crystal & symmetry & case & theory & volume [Å³/atom] & lab value \\
\hline
Hf2Si3C3Sn2 & #160 & - & DFT-LDA & 16 & - \\
beta-silicon nitride & - & +0.5% equibiaxial strain in (10-10) & PET-MAD-S 1.6 (machine-learned potential) & 10 & unstrained Si3N4 (P63/m): volume = 10.39 Å³/atom (200 K, diffraction) \\
Zr3O & R-3c & - & DFT (PBE) & 18 & volume = 17.83 Å³/atom (diffraction) \\
alpha-NiS & P63/mmc & -2.4% biaxial strain in the (0001) plane & DFT (PBE) & 13 & unstrained NiS (P63/mmc): volume = 13.60 Å³/atom (diffraction) \\